First-principles data

Calculations on cubic KNbO$_{3}$ with BLYP (remark: doubtful) yield an electron band mass of 0.40 m0.
Calculations on Pb2SeTe (Cm) with PBE0 (remark: doubtful: it includes the strain energy of another functional's geometry) yield an energy per atom referenced to the C2/m atomic arrangement of -8.067 meV/atom.
With DFT (PBEsol), we obtain for H2MnFeO4 (Pmc21) (at 4 GPa) a cell volume per atom of 8 Å³/atom.
Calculations on RbBrF$_{6}$ (No. 148) with vdW-DF-C09 (remark: without LO-TO splitting) yield a highest-frequency Γ mode without LO–TO splitting of 522 cm⁻¹. In the lab, it shows a highest zone-centre phonon of 564 cm⁻¹ (powder, Raman spectroscopy at room temperature).